Calculated properties

Calculations on inverse spinel NiFe2O4 [Imma] with RPBE yield an atomic volume of 11 Å^3/atom.

With MS2, we obtain for monoclinic CuO an atomic volume of 11 Å^3/atom. In experiments on it, the volume is 10.13 Å³/atom (diffraction).

Calculations on alpha-Hf with PBE yield an atomic volume of 23 Å^3/atom. Experiment gives Hf (P63/mmc) a volume of 22.38 Å³/atom (diffraction).

With SCAN, we obtain for BiTeI [P3m1] an atomic volume of 40 Å^3/atom.

Calculations on tetragonal Fe2B [I4/mcm] with BEEF-vdW yield an atomic volume of 9 Å^3/atom. When it is measured, the volume is 9.24 Å³/atom (diffraction).

With r2SCAN, we obtain for chalcopyrite CuGaS2 [I-42d] an atomic volume of 19 Å^3/atom. In experiments on CuGaS2 (I-42d), the volume is 18.75 Å³/atom (diffraction).

Calculations on ThSi2-type BaGe2 with revPBE+D3 yield an atomic volume of 27 Å^3/atom. When BaGe2 (I41/amd) is measured, the volume is 27.76 Å³/atom (diffraction).

Calculations on CaZn2N2 [P-3m1] with HSE06+D3 yield an atomic volume of 12 Å^3/atom.

Calculations on tetragonal KO2 with PET-OMat (a learned potential that was trained on PBE), at its own relaxed structure and not DFT's yield an atomic volume of 18 Å^3/atom. In the lab, it shows a volume of 18.16 Å³/atom (diffraction).

With r2SCAN+D3, we obtain for Zn2P2S6 [C2/m] an atomic volume of 20 Å^3/atom.

Calculations on C15 ZrMo2 [Fd-3m] with vdW-DF3-opt2 yield an atomic volume of 18 Å^3/atom. In the lab, ZrMo2 (Fd-3m) shows a volume of 18.15 Å³/atom (diffraction).

With r2SCAN, we obtain for Co2Si [Pnma] an atomic volume of 10 Å^3/atom. As measured, it has a volume of 10.89 Å³/atom (diffraction).

Calculations on Sn2P2S6 [Pc] with rVV10 yield an atomic volume of 24 Å^3/atom. As measured, it has a volume of 22.86 Å³/atom (diffraction).

With HSE06, we obtain for Ti5Ge3 [P6_3/mcm] an atomic volume of 16 Å^3/atom. In the lab, it shows a volume of 16.06 Å³/atom (diffraction).

With HSE06+D3, we obtain for C15 YFe2 [Fd-3m] an atomic volume of 17 Å^3/atom.

Calculations on CdCl2-type NiI2 with B3LYP (remark: it relaxed far from the starting structure) yield an atomic volume of 47 Å^3/atom.

With SCAN, we obtain for orthorhombic perovskite NaMnF3 an atomic volume of 12 Å^3/atom. Experiment gives it a volume of 12.76 Å³/atom (diffraction).

With B3LYP, we obtain for MgB4 [Pnma] an atomic volume of 9 Å^3/atom. In the lab, MgB4 (Pnma) shows a volume of 9.04 Å³/atom (diffraction).

With PBE, we obtain for La2O2(SO4) [C2/c] an atomic volume of 14 Å^3/atom.

Calculations on dolerophanite (Cu2O(SO4)) with MS2 yield an atomic volume of 12 Å^3/atom. Experiment gives Cu2O(SO4) (C2/m) a volume of 11.94 Å³/atom (diffraction).

With HSE06+D3, we obtain for cubic SrTiO3 [Pm-3m] an atomic volume of 12 Å^3/atom. When it is measured, the volume is 11.91 Å³/atom (diffraction).

Calculations on CePt [Cmcm] with revPBE yield an atomic volume of 24 Å^3/atom. As measured, it has a volume of 23.78 Å³/atom (diffraction).

Calculations on CaTe2O5 [P21/c] with r2SCAN+D3 yield an atomic volume of 17 Å^3/atom. In experiments on it, the volume is 16.87 Å³/atom (293 K, diffraction).

With optB88-vdW, we obtain for Ag3VO4 [C2/c] an atomic volume of 15 Å^3/atom. In experiments on it, the volume is 14.55 Å³/atom (153 K, diffraction).

Calculations on skutterudite RhSb3 with PBE+D3 yield an atomic volume of 25 Å^3/atom. In the lab, it shows a volume of 24.59 Å³/atom (diffraction).

With PBE0, we obtain for L21 Pd2ZrAl an atomic volume of 17 Å^3/atom.

With SCAN, we obtain for chalcopyrite AgGaS2 an atomic volume of 21 Å^3/atom. Measurements on it find a volume of 21.30 Å³/atom (diffraction).

Calculations on CsSnI3 [Pnma] with BLYP (remark: it relaxed far from the starting structure) yield an atomic volume of 53 Å^3/atom. Experiment gives it a volume of 43.59 Å³/atom (300 K, diffraction).

With MACE-MPA-0 (a learned potential that was trained on PBE), at its own relaxed structure and not DFT's, we obtain for CsCl-type ZrRu an atomic volume of 18 Å^3/atom. When it is measured, the volume is 17.16 Å³/atom (diffraction).

With HSEsol, we obtain for sulvanite (Cu3VS4) an atomic volume of 19 Å^3/atom. In the lab, Cu3VS4 (P-43m) shows a volume of 19.59 Å³/atom (diffraction).

Calculations on Eu [Im-3m] with AM05 yield an atomic volume of 39 Å^3/atom.

Calculations on CrF3 [R-3c] with PBE+U yield an atomic volume of 12 Å^3/atom.